| crystal | symmetry | system | functional | volume per atom [Å³/atom] | lab value |
|---|---|---|---|---|---|
| orthorhombic NaHCl2 | Pnnm | - | LDA | 19 | - |
| orthorhombic VWIr2 | Cmmm | - | LDA | 14 | - |
| tetragonal TiTaCu | P4/nmm | at 3 GPa | vdW-DF-cx | 15 | - |
| TiNbCN | P21/m | - | HSE06 | 10 | - |
| wurtzite zinc telluride | - | - | LDA | 27 | volume = 27.59 Å³/atom (diffraction) |
| rhombohedral Te (tellurium) | R-3 | - | HSE06 | 38 | Te (P3121): volume = 33.99 Å³/atom (diffraction) |
| cubic MgHf2In | Fm-3m | - | GGA-PBEsol | 21 | - |
| trigonal GaAl2PAs2 | P3m1 | - | r²SCAN | 22 | - |
| trigonal SnSSe | P-3m1 | - | rVV10 | 25 | - |
| monoclinic K2TlInBr4 | P2/m | - | GGA-PBEsol | 35 | - |
| orthorhombic Ti4N | Cmmm | - | TPSS | 14 | - |
| beta-tellurium trioxide | - | +3% uniaxial strain along [0001] | PET-OMAD-S (machine-learned potential) | 12 | unstrained TeO3 (R-3c): volume = 11.27 Å³/atom (diffraction) |
| rhombohedral Mg2InNbO6 | R3 | - | MACE-MPA-0 (machine-learned potential) | 12 | - |
| NaCl-type tin selenide | - | -1.5% uniaxial strain along [111] | LDA | 26 | unstrained SnSe (Fm-3m): volume = 27.27 Å³/atom (diffraction) |
| monoclinic IrIn2 | C2/m | +1.5% biaxial strain in the (001) plane | HSE06 | 20 | - |
| tetragonal Y2SbO2 | I4/mmm | - | optB88-vdW | 20 | - |
| NaLiSe | P4/nmm | - | r²SCAN | 20 | - |
| orthorhombic ordered K0.5Li0.5CuBr2 | I222 | -1% uniaxial strain along [010] | HISS | 28 | - |
| monoclinic BiInS3 | P2_1/m | - | r²SCAN | 26 | - |
| tetragonal CaFePtSi2 | I-4m2 | - | MS1 | 16 | - |
| orthorhombic ordered Ga0.5Al0.5Sb | Pmm2 | - | r²SCAN | 29 | - |
| Sc3Rh3Fe2CoCd3 | Imm2 | - | GGA-PBEsol | 15 | - |
| hexagonal Zr3W3Ge2Si | P-62m | - | GGA-PBEsol | 17 | - |
| trigonal Sn3Ge8Pb | P3m1 | -0.75% biaxial strain in the (11-20) plane | r²SCAN | 27 | - |
| rhombohedral NaAsSe2 | R-3m | - | PET-OMat-S (machine-learned potential) | 24 | NaAsSe2 (Pc): volume = 25.47 Å³/atom (100 K, diffraction) |
| tetragonal Rb2BeO2 | I4/mmm | - | BEEF-vdW | 22 | - |
| orthorhombic BaSc2Te4 | Cccm | - | GGA-PBEsol | 37 | - |
| orthorhombic AgInSn | Ima2 | - | optPBE-vdW | 24 | - |
| hexagonal Ti6InBi | P-6m2 | - | HSE06 | 18 | - |
| K2Li4AsSb | Pmm2 | - | PBEsol+D3 | 24 | - |
| Sc2PdAg | P4/mmm | - | GGA-PBEsol | 18 | - |
| monoclinic KNa2POS3 | Cm | +4.5% biaxial strain in the (001) plane | r²SCAN | 22 | - |